Computed values

## Ge₃N₈Si₂Zr [Imm2], Sn at the Ge position (SnGe) (6-fold site), sublattice concentration 1/6
DFT-PBE results
lattice constant a: 5.878 Å
lattice constant b: 5.996 Å
lattice constant c: 8.384 Å
mean distance from the doped site to its 6 nearest neighbours: 2.142 Å
change in volume per atom: 2.609 %

## WMoS2Se2 [P-6m2]
rev-vdW-DF2 results
lattice constant a: 3.231 Å
lattice constant c: 12.74 Å

## Bi₂GeSb₂Se₇ [P3m1], Sn at the Bi position (SnBi) (site 1 of 2), sublattice concentration 1/6
rVV10 results
lattice constant a: 4.150 Å
lattice constant c: 22.42 Å
mean distance from the doped site to its 6 nearest neighbours: 2.977 Å
change in volume per atom: -0.720 %

## ordered Ga₂.₅Al₀.₅N₂As [P3m1], Se at the N position (SeN) (site 2 of 4), sublattice concentration 1/12
DFT-r2SCAN results
lattice constant a: 3.508 Å
lattice constant c: 17.30 Å
mean distance from the doped site to its 4 nearest neighbours: 2.502 Å
change in volume per atom: 4.742 %

## ordered YSc₂.₅In₀.₅N₄ [Cmmm], Zr at the Y position (ZrY) (site 2 of 2), x_Zr = 16.7%
DFT-r2SCAN results
lattice constant a: 6.553 Å
lattice constant b: 9.213 Å
lattice constant c: 6.545 Å
mean distance from the doped site to its 6 nearest neighbours: 2.235 Å
change in volume per atom: -1.052 %

## Au₆Cs₄S₅ [P31m]
DFT-r2SCAN results
lattice constant a: 10.39 Å
lattice constant c: 5.366 Å
lab value: a = 10.243 Å (single crystal, single-crystal X-ray diffraction)

## AlNb [Cmmm], Zn at the Al position (ZnAl) (site 2 of 2), x_Zn = 8.33%
DFT-PBEsol results
lattice constant a: 3.992 Å
lattice constant b: 12.85 Å
lattice constant c: 3.827 Å
mean distance from the doped site to its 12 nearest neighbours: 2.856 Å
change in volume per atom: -0.403 %

## Bi₄Sb₂Te₉ [C2/m]
PBE+D3(BJ) results
lattice constant a: 22.60 Å
lattice constant b: 4.346 Å
lattice constant c: 11.25 Å
density: 7.479 g/cm³
mean distance to the nearest neighbour: 3.065 Å
β of the conventional cell: 116.5 °

## ordered W₀.₂₅Mo₀.₇₅S₁.₇₅Te₀.₂₅ [P3m1]
PBE+D3(BJ) results
lattice constant a: 3.190 Å
lattice constant c: 24.62 Å

## ordered Sn₀.₅Ge₀.₅S₀.₅Te₀.₅ [R3m], Al at the Sn position (AlSn), sublattice concentration 1/7
DFT-PBE results
lattice constant a: 4.153 Å
lattice constant c: 21.29 Å
mean distance from the doped site to its 3 nearest neighbours: 2.375 Å
change in volume per atom: -1.702 %

## 2H-SSeW, Cl at the Se position (ClSe), sublattice concentration 1/8
PBE+D3(BJ) results
lattice constant a: 3.198 Å
lattice constant c: 12.47 Å
mean distance from the doped site to its 3 nearest neighbours: 2.508 Å
change in volume per atom: -0.655 %

## CoCuSi₂ [Pmn2₁]
DFT-PBEsol results
lattice constant a: 3.365 Å
lattice constant b: 5.151 Å
lattice constant c: 5.601 Å
density: 6.112 g/cm³
mean distance to the nearest neighbour: 2.271 Å
shortest distance between two atoms: 2.260 Å

## K2CuTiS4 [P-6m2]
DFT-PBEsol results
lattice constant a: 4.064 Å
lattice constant c: 13.22 Å

## ordered LiCl₀.₇₅Br₀.₂₅ [C2/m], +3% in-plane biaxial strain, (001)-oriented (pseudocubic {311})
DFT-PBEsol results
lattice constant a: 12.44 Å
lattice constant b: 3.753 Å
lattice constant c: 6.249 Å

## ordered AlSe₀.₇₅S₀.₂₅ [P3m1]
PBE+D3(BJ) results
lattice constant a: 3.684 Å
lattice constant c: 16.18 Å

## Ga₄Ru₃ [P-1]
DFT-PBEsol results
lattice constant a: 4.067 Å
lattice constant b: 5.098 Å
lattice constant c: 6.165 Å

## InGaAlAs3 [Pmm2]
DFT-PBEsol results
lattice constant a: 4.103 Å
lattice constant b: 12.33 Å
lattice constant c: 5.802 Å

## PbSSeSn [Cm]
DFT-PBEsol results
lattice constant a: 7.248 Å
lattice constant b: 4.185 Å
lattice constant c: 7.252 Å
density: 6.997 g/cm³
mean distance to the nearest neighbour: 2.923 Å
mean distance from Se to its 6 nearest neighbours: 3.001 Å

## tantalum pentoxide (Ta₂O₅) [Pmmn]
DFT-PBEsol results
lattice constant a: 3.848 Å
lattice constant b: 13.00 Å
lattice constant c: 3.874 Å
density: 7.571 g/cm³
mean distance to the nearest neighbour: 1.922 Å
shortest distance between two atoms: 1.892 Å
lab value: Ta2O5 (α, orthorhombic (low)): density 8.3 g/cm³

## ordered In₀.₈Ga₀.₂Te [R-3m]
DFT-PBE results
lattice constant a: 4.389 Å
lattice constant c: 54.02 Å

## ordered InP₀.₅As₀.₅ [Pm], Ga at the In position (GaIn) (site 6 of 6), sublattice concentration 1/12
DFT-PBEsol results
lattice constant a: 7.286 Å
lattice constant b: 4.205 Å
lattice constant c: 10.31 Å
mean distance from the doped site to its 4 nearest neighbours: 2.451 Å
change in volume per atom: -1.697 %

## L12 Pt₃Y, Ni at the Pt position (NiPt), sublattice concentration 1/24
DFT-PBEsol results
lattice constant a: 4.054 Å
mean distance from the doped site to its 12 nearest neighbours: 2.839 Å
change in volume per atom: -0.616 %

## SnPtSSe3 [C2/m]
rev-vdW-DF2 results
lattice constant a: 23.16 Å
lattice constant b: 3.767 Å
lattice constant c: 6.518 Å
density: 7.075 g/cm³
mean distance to the nearest neighbour: 2.518 Å
β of the conventional cell: 105.8 °

## argutite (germanium dioxide), Hf at the Ge position (HfGe), sublattice concentration 1/8
DFT-PBEsol results
lattice constant a: 4.488 Å
lattice constant c: 2.929 Å
mean distance from the doped site to its 6 nearest neighbours: 2.029 Å
change in volume per atom: 4.305 %

## B₂FeNi [Pmn2₁], Mn at the Fe position (MnFe), x_Mn = 12.5%
DFT-PBE results
lattice constant a: 2.981 Å
lattice constant b: 5.380 Å
lattice constant c: 3.971 Å
mean distance from the doped site to its 7 nearest neighbours: 2.126 Å
change in volume per atom: 0.710 %

## Ti3Ta3Al2C4 [P3m1], Hf substituting for Ti (site 3 of 3), 1 in 12
DFT-r2SCAN results
lattice constant a: 3.113 Å
lattice constant c: 18.76 Å
mean distance from the doped site to its 3 nearest neighbours: 2.192 Å
change in volume per atom: 0.780 %

## As₂BeGe [R3m]
DFT-PBE results
lattice constant a: 3.869 Å
lattice constant c: 18.90 Å
density: 4.707 g/cm³
mean distance to the nearest neighbour: 2.326 Å
shortest distance between two atoms: 2.274 Å

## Al₃GePd₄ [R3], Sb at the Ge position (SbGe), sublattice concentration 1/4
DFT-PBEsol results
lattice constant a: 6.935 Å
lattice constant c: 8.460 Å
mean distance from the doped site to its 7 nearest neighbours: 2.688 Å
change in volume per atom: 1.704 %

## ordered W₀.₅Mo₀.₅O₃ [P2₁]
DFT-PBEsol results
lattice constant a: 3.904 Å
lattice constant b: 7.597 Å
lattice constant c: 7.379 Å
density: 5.703 g/cm³
mean distance to the nearest neighbour: 1.778 Å
β of the conventional cell: 90.02 °

## BaH2 [Pnma]
DFT-PBEsol results
lattice constant a: 6.694 Å
lattice constant b: 4.120 Å
lattice constant c: 7.757 Å
density: 4.326 g/cm³
mean distance to the nearest neighbour: 2.639 Å
shortest distance between two atoms: 2.568 Å
lab value: a = 6.792, b = 4.168, c = 7.858 Å (diffraction, on the paper's own axes), density 4.21 g/cm³ (298 K)

## Hf3TiN4 [Pm-3m], C substituting for N (next to 4 Hf and 2 Ti), 1 in 16
DFT-PBE results
lattice constant a: 4.493 Å
mean distance from the doped site to its 6 nearest neighbours: 2.213 Å
change in volume per atom: 0.465 %

## In₆PSb₅ [Pm], Sn at the Sb position (SnSb) (site 4 of 5), sublattice concentration 1/10
DFT-PBEsol results
lattice constant a: 7.905 Å
lattice constant b: 4.488 Å
lattice constant c: 11.15 Å
mean distance from the doped site to its 4 nearest neighbours: 2.796 Å
change in volume per atom: -0.073 %